Simulation summary

formula; space group; case; method; remark; result; expt.
Bi2S3; No. 56; ε_biax = +0.8% in the (001) plane; MACE-MPA-0 (machine-learned potential); -; volume 30.1 Å³ per atom; unstrained Bi2S3 (Pnma): volume 25.36 Å³/atom (diffraction)
Sn4ZnSeTe4; No. 160; -; r²SCAN; doubtful: this method may have relaxed the cell to another structure than the given one; mean electron mass 0.16 electron masses; -
ZrMo2S8; No. 12; -; r2SCAN+D3(BJ); -; "density 3.591 g/cm³; mean distance to the nearest neighbour 2.236 Å; lattice constant a 10.90 Å; lattice constant b 7.442 Å; lattice constant c 6.173 Å; β of the conventional cell 94.59 °"; -
α-B2O3; P3121; -; DFT-LDA; doubtful; hole mass (harmonic mean over directions) 3.430 m_e; -